Calculated properties

| Compound | Space group | Case | Method | Remark | Result | expt. |
|---|---|---|---|---|---|---|
| SnGe | F-43m | - | MACE-MPA-0 (machine-learned potential) | - | volume 28 Å³/atom | - |
| α-Li3N | - | Mg_Li (2-fold site), doped at 1 in 24, biaxially strained by +1% in the (0001) plane | PBEsol | - | lattice constant a 3.645 Å; lattice constant c 3.890 Å; mean distance from the doped site to its 2 nearest neighbours 1.979 Å; change in volume per atom 1.153 % | - |
| PtNiGe2 | - | (010) film, about 11 Å thick (on the ordered crystal's own axes), with Si for the outermost Ge | r2SCAN+SOC | - | density of states within about 0.2 eV of the Fermi level 0.356 states/eV per atom | - |
| CoAuCu2Sn4 | #156 | In_Sn (next to 3 Co and 3 Cu), 25% In doping | PBE | doubtful | change in volume per atom 0.438 % | - |
| Cd3MgZn4S5Se3 | Cm | - | PET-MAD-S 1.6 (machine-learned potential) | - | volume 23 Å³/atom | - |
| Li3Cu | #221 | - | PBE | - | computed band gap 0.0 eV | - |
| AgPb4O4Cl | #85 | - | rev-vdW-DF2 | - | volume 21 Å³/atom | volume 21.02 Å³/atom (diffraction) |
| baddeleyite (ZrO2) | - | (001) slab, 5.2 Å slab | PBEsol | - | surface energy 1.3 J/m2 | ZrO2 (monoclinic, P21/c): mean surface energy 3.4 J/m² (surface enthalpy, anhydrous surface, averaged over facets, calorimetry on nanoparticles) |
| RuCoSi2 | #4 | - | SevenNet-l3i5 (machine-learned potential) | - | formation energy -0.6 eV/atom | - |
| Al2Ga2Te2SeS | - | two-dimensional structure | PBE0@PBE | doubtful | ionization potential 6.5 eV | - |
| NbC | #216 | - | SevenNet-0 (machine-learned potential) | - | volume 14 Å³/atom | NbC (Fm-3m): volume 11.16 Å³/atom (diffraction) |
| (11-20) CdInAlO4 surface | #160 | 8.4 Å slab | PW91 | - | ionization potential 5.8 eV | - |